CaPtSi (P213): theory against experiment

### Lattice constant a
| source | value | notes |
|---|---|---|
| r²SCAN | 6.344 Å | calculated |
| experiment | 6.32 Å | - |